Simulation summary

SnTe (space group #194) | r²SCAN | volume per atom: 33 Å^3/atom; vs experiment: SnTe (Fm-3m): volume 31.45 Å³/atom (diffraction)
C₁₈H₁₀Cl₂O₂Se₂ (space group #2) | MACE-MPA-0+D3(BJ) (machine-learned potential) | volume per atom: 12 Å^3/atom
ordered Hg₀.₂Zn₀.₈Se₀.₂Te₀.₈ (space group #8), under an applied pressure of 3 GPa | Stillinger-Weber (force field) | volume per atom: 27 Å^3/atom
ScTiHfN (space group P-3m1) | PET-MAD-S 1.6 (machine-learned potential) | volume per atom: 16 Å^3/atom
Mg₂AlNbO₆ (space group #225) | GGA-PBEsol | volume per atom: 11 Å^3/atom
Ti₅Mo₄Fe (space group #123) | r²SCAN | volume per atom: 15 Å^3/atom
VHf₂TaSi₄ (space group #47), under an applied pressure of 12 GPa | GGA-PBEsol | volume per atom: 14 Å^3/atom
Fe₂Mn₃Pt (space group #164), (0001) in-plane biaxial strain of -1.2% | GGA-PBEsol | volume per atom: 12 Å^3/atom
TaCo4Al5 (space group P4/mmm), +0.5% biaxial strain in the (001) plane | HISS | volume per atom: 12 Å^3/atom
cubic Mg₂Ge, uniaxial strain ∥ [001]: -1% | r²SCAN | volume per atom: 21 Å^3/atom
AuPd₂In₂ (space group #107) | GGA-PBEsol | volume per atom: 18 Å^3/atom
NbFe₃Te₄ (space group #215) | PET-OMat-S (machine-learned potential) | volume per atom: 26 Å^3/atom
Co₂InAg₃Au₄ (space group #38) | r²SCAN (remark: not the ground state) | volume per atom: 17 Å^3/atom
Ga₂O₃ (space group #194) | MACE-MPA-0+D3(BJ) (machine-learned potential) | volume per atom: 10 Å^3/atom; vs experiment: Ga2O3 (C2/m): volume 10.44 Å³/atom (273 K, diffraction)
Al4NPAs2 (space group P3m1) | GGA-PBEsol | volume per atom: 19 Å^3/atom
LaYRh₂In₄ (space group #12) | GGA-PBEsol | volume per atom: 22 Å^3/atom
MoRh₃Al₂ (space group #123) | HSE | volume per atom: 13 Å^3/atom
C₃₂H₃₄N₂O₂S₂ (space group #2), under an applied pressure of 4.5 GPa | r²SCAN+rVV10 | volume per atom: 7 Å^3/atom; vs experiment: C32H34N2O2S2 (P-1) at ambient pressure: volume 9.44 Å³/atom (173 K, diffraction)
Hg₇O₃Cl₂ (space group #57), (001) in-plane biaxial strain of -2% | CHGNet 0.3.0 (machine-learned potential) | volume per atom: 25 Å^3/atom; vs experiment: unstrained Hg7O3Cl2 (Pbcm): volume 22.09 Å³/atom (diffraction)
Co3Ni (space group I4/mmm), at 2 GPa | EAM (force field) | volume per atom: 11 Å^3/atom
CBr₄ (space group #121), under an applied pressure of 2 GPa | PET-OMAD-S+D3(BJ) (machine-learned potential) | volume per atom: 23 Å^3/atom; vs experiment: CBr4 (C2/c) at ambient pressure: volume 31.88 Å³/atom (diffraction)
Mg8SSe7 (space group P3m1), -1.5% biaxial strain in the (0001) plane | GGA-PBEsol | volume per atom: 25 Å^3/atom
Mo3Si4C7 (space group R3m), at 7.5 GPa | GGA-PBEsol | volume per atom: 11 Å^3/atom
BeZn₃TeS₃ (space group #160) | PET-MAD-S 1.6 (machine-learned potential) | volume per atom: 20 Å^3/atom
SrIrNi (space group #74), uniaxial strain ∥ [100]: -1.6% | HSE | volume per atom: 18 Å^3/atom
CsPbBr3 (space group P4/mbm) | GGA-PBEsol | volume per atom: 39 Å^3/atom; vs experiment: CsPbBr3 (Pnma): volume 39.66 Å³/atom (293 K, diffraction)
Ti₂CrCN₂ (space group #42), under an applied pressure of 12 GPa | GGA-PBEsol | volume per atom: 9 Å^3/atom
wurtzite CdTe (space group #186) | GGA-PBEsol | volume per atom: 34 Å^3/atom; vs experiment: CdTe (F-43m): volume 34.01 Å³/atom (diffraction)
Fr₃KBr₄ (space group #65) | GGA-PBEsol | volume per atom: 46 Å^3/atom
MnS₂ (space group #42) | rev-vdW-DF2 | volume per atom: 16 Å^3/atom; vs experiment: MnS2 (Pa-3): volume 18.76 Å³/atom (diffraction)
o-HfO₂ (space group #29) | TPSS | volume per atom: 11 Å^3/atom; vs experiment: HfO2 (P21/c): volume 11.53 Å³/atom (diffraction)
C₁₀H₆Br₂N₄ (space group #2) | rVV10 (remark: doubtful: the cell isn't fully relaxed) | volume per atom: 12 Å^3/atom